Computed values

| crystal | symmetry | system | theory | remark | volume per atom [Å³/atom] | expt. |
|---|---|---|---|---|---|---|
| Ca₂Al₃Ga₅ | Amm2, no. 38 | +3% biaxial strain in the (010) plane | PET-OMat-S (machine-learned potential) | - | 22 | - |
| UAsTe | P4/nmm, no. 129 | +3% biaxial strain in the (001) plane | r²SCAN | - | 27 | unstrained UAsTe (P4/nmm): volume 25.36 Å³/atom (diffraction) |
| A15 Cr₃Rh | Pm3̄n, no. 223 | -0.5% biaxial strain in the (001) plane | r²SCAN | - | 12 | - |
| BaCaPt | P4/nmm, no. 129 | - | PET-MAD-S 1.6 (machine-learned potential) | - | 31 | - |
| cubic perovskite BaBiO₃ | - | at 6 GPa | GGA-PBEsol | - | 16 | BaBiO3 (C2/m) at ambient pressure: volume 16.51 Å³/atom (diffraction) |
| SnSi₄C | P3m1, no. 156 | -3% biaxial strain in the (0001) plane | rev-vdW-DF2 | - | 17 | - |
| Pd₂Co₃Ni₂ | R3m, no. 160 | -3% biaxial strain in the (11-20) plane | GGA-PBEsol | - | 11 | - |
| CoNiAl | P3m1, no. 156 | - | HSE | doubtful: the cell isn't fully relaxed | 13 | - |
| C16Co3CrNO14 | P21/m | - | r2SCAN+rVV10 | - | 15 | - |
| Nb₃CrC₃ | R3m, no. 160 | -0.75% biaxial strain in the (0001) plane | PET-MAD-S 1.6 (machine-learned potential) | - | 12 | - |
| Ba₃SiCl₂ | Immm, no. 71 | - | PET-MAD-S 1.6 (machine-learned potential) | - | 37 | - |
| Ga₂TaPO₈ | Cmmm, no. 65 | at 6 GPa | mBEEF | - | 9 | - |
| Ag2NiGeSe4 | Pmn21 | - | HISS | doubtful: it relaxed to a cell whose proportions differ from the given one's by over 8% | 24 | - |
| ZrNiGa | P6̄2m, no. 189 | - | GGA-PBEsol | - | 15 | - |
| Rh₂NiCuAl₄ | Amm2, no. 38 | at 10 GPa | HSE | - | 12 | - |
| TiTa₄Mo | F4̄3m, no. 216 | - | r²SCAN | - | 18 | - |